Computed values

Calculations on Mn2As3P5 in P1, triclinic with DFT-PBEsol (remark: without LO-TO splitting) yield a highest Γ-point phonon frequency of 472 1/cm. With DFT-r2SCAN, we obtain for Mo2Si3C5 in R3m, rhombohedral (-1% (0001) biaxial strain) (remark: without LO-TO splitting) a highest Γ-point phonon frequency of 853 1/cm. With GFN1-xTB (tight binding), we obtain for GaAl3BAs5 in R3m (+1.5% biaxial strain in the (0001) plane) (remark: without LO-TO splitting) a highest Γ-point phonon frequency of 598 1/cm. With DFT-PBEsol, we obtain for rhombohedral Sb (ε_biax = +3% in the (10-10) plane, all other strains zero) (remark: without LO-TO splitting) a highest Γ-point phonon frequency of 142 1/cm. Measurements on unstrained Sb (rhombohedral beta-antimony, R-3m) find a highest zone-centre phonon of 150.1 cm⁻¹ (Raman microscopy).